First-principles data

compound	space group	case	experiment	method	result
Al4Cu3Ru	P4/mmm, No. 123	-	-	PBEsol	density of states within about 0.2 eV of the Fermi level 0.256 states/eV per atom
Sn2Ni	Pnnm, No. 58	-	-	r²SCAN	energy of formation -0.07 eV/atom
PdNiMnO6	P312, No. 149	-	-	MS2	net moment 0.33 μB/atom
MnBaGe	P4/nmm, No. 129	at 2 GPa	MnBaGe (P4/nmm) at ambient pressure: volume = 26.93 Å³/atom (diffraction)	PBEsol	volume 25.1 Å³/atom